Within DFT-PBEsol, niobium incorporated on the indium sublattice (Nb<sub>In</sub>) in wolframite-type TaInO<sub>4</sub> (1 in 4) is found to have a theoretical widest gap near the Fermi level of 3.144 eV and a theoretical gap between filled and empty levels of 0.000 eV.

Se substituting for Al in ZnAl2O4 spinel (space group Fd-3m) (1 in 16) was studied in DFT-HSE06, where its theoretical widest gap near the Fermi level equals 2.765 eV, its theoretical gap between filled and empty levels equals 0.715 eV, its net spin moment of the cell equals 1 μB and its largest spin moment on one atom equals 0.436 μB.

Aluminum incorporated on the silicon sublattice (Al<sub>Si</sub>) in Cs<sub>2</sub>SiH<sub>6</sub> (space group Fm-3m, cubic) (1 in 8) was studied in DFT-PBEsol, where its theoretical widest gap near the Fermi level equals 2.186 eV and its theoretical gap between filled and empty levels equals 0.000 eV.

m-VLaO<sub>4</sub> was studied in OFR2, where its theoretical widest gap near the Fermi level equals 3.738 eV and its theoretical gap between filled and empty levels equals 3.738 eV. In the lab, it shows an optical gap of 3.4 eV (roughly, from a Tauc plot that assumes an indirect gap, at room temperature, by diffuse reflectance, on a polycrystal).

Al<sub>3</sub>InAs<sub>4</sub> (space group I2<sub>1</sub>2<sub>1</sub>2<sub>1</sub>, orthorhombic) was studied in DFT-HSE06, where its theoretical widest gap near the Fermi level equals 2.097 eV and its theoretical gap between filled and empty levels equals 2.097 eV.

As substituting for Ge (4-fold site) in Ti4Pt3NiGe4 (space group P-4m2) (1 in 16) was studied in DFT-HSE06, where its theoretical widest gap near the Fermi level equals 0.926 eV and its theoretical gap between filled and empty levels equals 0.000 eV.

A neutral tellurium-on-selenium antisite defect (Te<sub>Se</sub>) in Li<sub>2</sub>K<sub>2</sub>SeTe (space group P4mm, tetragonal) (48-atom cell) was studied in rev-vdW-DF2, where its theoretical widest gap near the Fermi level equals 2.322 eV and its theoretical gap between filled and empty levels equals 2.322 eV.

Gallium incorporated on the thallium sublattice (Ga<sub>Tl</sub>) in TlAgCs<sub>2</sub>F<sub>6</sub> (space group Fm-3m, cubic) (1 in 4) was studied in DFT-HSE06 (remark: doubtful), where its theoretical widest gap near the Fermi level equals 2.306 eV.

Cadmium incorporated on the titanium sublattice (Cd<sub>Ti</sub>) in lithium niobate-type TiMgO<sub>3</sub> (1 in 8) was studied in DFT-HSE06, where its theoretical widest gap near the Fermi level equals 3.300 eV, its theoretical gap between filled and empty levels equals 1.399 eV, its net spin moment of the cell equals 2 μB and its largest spin moment on one atom equals 0.389 μB. In the lab, undoped TiMgO3 (R-3) shows a band gap of 3.7 eV (298 K).

Bismuth incorporated on the antimony sublattice (Bi<sub>Sb</sub>) (next to 4 In) in AlIn<sub>5</sub>P<sub>3</sub>Sb<sub>3</sub> (space group Cm, monoclinic) (1 in 9) was studied in DFT-HSE06, where its theoretical widest gap near the Fermi level equals 0.436 eV and its theoretical gap between filled and empty levels equals 0.436 eV.

Tin incorporated on the germanium sublattice (Sn<sub>Ge</sub>) (site 1 of 2) in CdBeGe<sub>2</sub>P<sub>4</sub> (space group I-4, tetragonal) (1 in 10) was studied in DFT-HSE06, where its theoretical widest gap near the Fermi level equals 1.742 eV and its theoretical gap between filled and empty levels equals 1.742 eV.

Within DFT-HSE06, Cd<sub>3</sub>Mg<sub>2</sub>S<sub>3</sub>Se<sub>2</sub> (space group Cm, monoclinic) is found to have a theoretical widest gap near the Fermi level of 1.923 eV and a theoretical gap between filled and empty levels of 1.923 eV.

Within DD-RSH-CAM, a neutral Te vacancy in RuSeTe (space group P213) (24-atom cell) is found to have a theoretical widest gap near the Fermi level of 0.774 eV and a theoretical gap between filled and empty levels of 0.774 eV.

Gold incorporated on the magnesium sublattice (Au<sub>Mg</sub>) (site 3 of 3) in Mg<sub>4</sub>STe<sub>3</sub> (space group Pmn2<sub>1</sub>, orthorhombic) (1 in 16) was studied in DFT-HSE06, where its theoretical widest gap near the Fermi level equals 2.108 eV, its theoretical gap between filled and empty levels equals 0.759 eV, its net spin moment of the cell equals 1 μB and its largest spin moment on one atom equals 0.250 μB.

Within HSE06+D3(BJ), oxygen incorporated on the chlorine sublattice (O<sub>Cl</sub>) (site 2 of 3) in MoSCl<sub>3</sub> (space group P-1, triclinic) (1 in 24) is found to have a theoretical widest gap near the Fermi level of 2.063 eV, a theoretical gap between filled and empty levels of 2.063 eV, a net spin moment of the cell of 7 μB and a largest spin moment on one atom of 0.801 μB.

Silicon incorporated on the gallium sublattice (Si<sub>Ga</sub>) (site 3 of 3) in AlGa<sub>3</sub>P<sub>3</sub>As (space group Pmm2, orthorhombic) (1 in 12) was studied in DFT-r2SCAN, where its theoretical widest gap near the Fermi level equals 1.646 eV and its theoretical gap between filled and empty levels equals 0.000 eV.

Within M11-L, a neutral Si vacancy (site 1 of 2) in CaZnSi2N4 (space group I-4) (40-atom cell) is found to have a theoretical widest gap near the Fermi level of 2.082 eV and a theoretical gap between filled and empty levels of 2.082 eV.

Within HISS, a neutral aluminum-on-arsenic antisite defect (Al<sub>As</sub>) (site 2 of 3) in Al<sub>7</sub>P<sub>2</sub>As<sub>5</sub> (space group I-4m2, tetragonal) (70-atom cell) is found to have a theoretical widest gap near the Fermi level of 1.090 eV, a theoretical gap between filled and empty levels of 1.090 eV, a net spin moment of the cell of 2 μB and a largest spin moment on one atom of 0.378 μB.

Within DFT-HSE06, a neutral As interstitial in BeAs2 (space group P21/c) (48-atom cell) is found to have a theoretical widest gap near the Fermi level of 0.960 eV, a theoretical gap between filled and empty levels of 0.960 eV, a net spin moment of the cell of 1 μB and a largest spin moment on one atom of 0.274 μB.

Within DFT-HSE06, a neutral barium interstitial (Ba<sub>i</sub>) in OsBaTeO<sub>6</sub> (space group P312, trigonal) (27-atom cell) (remark: doubtful) is found to have a theoretical widest gap near the Fermi level of 0.687 eV.

Within MGGAC, MgHfN2 (space group I41/amd) is found to have a theoretical widest gap near the Fermi level of 1.447 eV and a theoretical gap between filled and empty levels of 1.447 eV.

A K-for-Rb substitution in monoclinic RbBS₃ (space group No. 14) (1 in 8) was studied in r2SCANh, where its theoretical widest gap near the Fermi level equals 3.419 eV and its theoretical gap between filled and empty levels equals 3.419 eV.

Within PBEsol+D3(BJ), sulfur incorporated on the selenium sublattice (S<sub>Se</sub>) (site 2 of 4) in Cd<sub>5</sub>MgSe<sub>6</sub> (space group R3, rhombohedral) (1 in 12) is found to have a theoretical widest gap near the Fermi level of 0.954 eV and a theoretical gap between filled and empty levels of 0.954 eV.

H substituting for O (site 2 of 4) in YTiSi2O7 (space group C2) (4.76% H) was studied in GW (G₀W₀@r2SCAN), where its theoretical widest gap near the Fermi level equals 3.563 eV and its theoretical gap between filled and empty levels equals 1.913 eV.